DFT results

formula	space group	system	theory	remark	result	experimental value
PbNi2F6	P-31m, #162	-	PBEsol	-	cell volume per atom 13.9 Å^3/atom	-
orthorhombic calcium zirconium oxide	-	+1.6% [010] uniaxial strain	r2SCAN	-	energy at which optical absorption first reaches 10 per micrometre 4.912 eV; reflectance at 589 nm 12.78 %; real refractive index (589 nm) 2.113; extinction coefficient k at 589 nm 0.000; real refractive index (193 nm) 2.522; extinction coefficient k at 193 nm 1.310	unstrained CaZrO3 (orthorhombic perovskite, Pnma): refractive index 2.05 (at 589 nm, least principal value)
RbSr2BiO5	Immm, #71	-	PBEsol	-	cell volume per atom 17.1 Å^3/atom	-
YBO2Se	Cmc21, #36	+2.4% [010] uniaxial strain	PBEsol	-	strain-induced change in total energy 1.896 meV/atom; applied uniaxial stress (σ > 0 for tension) 1.450 GPa	-
Al7N3Sb2As2	P1, #1	-	r2SCAN	-	energy at which optical absorption first reaches 10 per micrometre 1.999 eV; reflectance at 589 nm 35.51 %; real refractive index (589 nm) 3.856; extinction coefficient k at 589 nm 0.582; real refractive index (193 nm) 1.766; extinction coefficient k at 193 nm 2.242	-
Cs2Mg2KTlTe4	Cm, #8	shear strain of +3% between the [100] and [010] directions	revPBE0	-	calculated E_g 3.11 eV	-
Fe3Pd4	C2/m, #12	-	PBEsol+DMFT	-	maximum dynamically screened moment of a d shell in the paramagnetic state 2.780 Bohr magnetons; maximum short-time (τ = 0) d-shell moment 2.931 Bohr magnetons	-
MgBe2Zn3Te6	P3m1, #156	-	SevenNet-l3i5 (machine-learned potential)	-	frequency of the lowest Γ-point optical mode (negative values denote imaginary frequencies) 24.75 cm⁻¹	-
MgZnPI	Pmm2, #25	-	r2SCAN	-	calculated direct gap E_g,dir 2.526 eV	-
Mn2Rh3Ge	P63/mmc	-	PBEsol	not the ground state	frequency of the lowest Γ-point optical mode (negative values denote imaginary frequencies) -83.19 cm⁻¹	-
AgMnZnAsTe4	I-4, #82	-	r2SCAN	-	crystal density 5.316 g/cc; average nearest-neighbor distance ⟨d_NN⟩ 2.701 Å; a 6.360 Å; c 12.56 Å; average Zn-site bond length (4 nearest neighbors) 2.658 Å	-
Ta3W2Mo3	Pmmm	+2% biaxial strain in the (001) plane	EAM (force field)	-	strain-induced change in total energy 15.27 meV/atom; ⟨σ_∥⟩ (tension positive) 7.313 GPa	-
RbMg4Sb3	P4/mmm, #123	-	LDA	-	CBM effective mass 0.31 m_0	-
YAlCO	R-3m	-	PBEsol	-	elastic stiffness constant C33 274.1 GPa; elastic stiffness constant C44 112.3 GPa; ν (Hill average) 0.227; polycrystalline longitudinal sound velocity 8.236 km/s; polycrystalline transverse sound velocity 4.897 km/s; elastic-constant Debye temperature T_D 683.4 K	-
iron trigallide	P42/mnm, #136	-	r2SCAN	-	a 6.186 Å; c 6.489 Å; crystal density 7.089 g/cc; average nearest-neighbor distance ⟨d_NN⟩ 2.352 Å; shortest Ga–neighbor distance in the first coordination shell 2.333 Å; maximum distance from Ga to its first-shell neighbors 2.467 Å	a = 6.266, c = 6.559 Å (Guinier X-ray powder diffraction)
Ca3CdNb2O9	P-3m1	-	PBEsol	-	E_form -2.61 eV atom⁻¹	-
C4O6	P21/c, #14	-	HSE06+D3(BJ)	-	CBM effective mass 0.73 m_0	-
platinum monosulfide	P42/m, #84	shear strain of +2.25% between the [100] and [001] directions	HSE06	-	average nearest-neighbor distance ⟨d_NN⟩ 2.316 Å; shortest S–neighbor distance in the first coordination shell 2.302 Å; maximum distance from S to its first-shell neighbors 2.350 Å	-
HfTi2N3	C2/m, #12	-	PBEsol	-	cell volume per atom 10.1 Å^3/atom	-
UFeGa5	P4/mmm, #123	+2% [110] uniaxial strain	PBEsol	doubtful	density of states within about 0.2 eV of the Fermi energy 0.877 states/eV per atom; maximum local spin moment 1.249 Bohr magnetons; strain-induced change in total energy 3.115 meV/atom	-
Sb4Se3	R-3m, #166	-	rev-vdW-DF2	-	frequency of the lowest Γ-point optical mode (negative values denote imaginary frequencies) 33.45 cm⁻¹	-
BaIrIn2	Cmcm, #63	-	MS-B86bl	-	calculated E_g 0.00 eV	-
Cs2InCl5	P4/mmm, #123	-	r2SCAN	-	CBM effective mass 0.66 m_0	-
neptunium tetrabromide	I41/amd, #141	-	SevenNet-0 (machine-learned potential)	without LO-TO splitting	top zone-centre optical mode 159 cm⁻¹	-
TiSnS2Te2	P-3m1, #164	-	r2SCAN+rVV10	-	crystal density 5.249 g/cc; average nearest-neighbor distance ⟨d_NN⟩ 2.697 Å; a 3.764 Å; c 12.53 Å; average Ti-site bond length (6 nearest neighbors) 2.514 Å	-
NbZn2In	P4/mmm, #123	-	PET-MAD-S 1.6 (machine-learned potential)	-	cell volume per atom 16.7 Å^3/atom	-
Zn2HgS2Te	Imm2, #44	-	HSEsol	-	calculated direct gap E_g,dir 0.987 eV	-
Ba3In2O6	I4/mmm, #139	-	HSE06+BSE	-	electron–hole binding energy of the lowest direct excitonic state 0.443 eV	-
ordered W0.5Mo0.5Te2	Amm2, #38	-	r2SCAN+rVV10	-	E_form -0.18 eV atom⁻¹	-
Pd2AuTl	P42/mmc, #131	external pressure of 2 GPa	MACE-MPA-0 (machine-learned potential)	-	cell volume per atom 17.6 Å^3/atom	-
C2HgN2O2	Cmce, #64	external pressure of 1.5 GPa	HSE06+D3	-	maximum distance from Hg to its first-shell neighbors 2.022 Å; relative volume change -8.166 %	-
ZnSiS	P3m1	-	LDA	-	calculated E_g 0.00 eV	-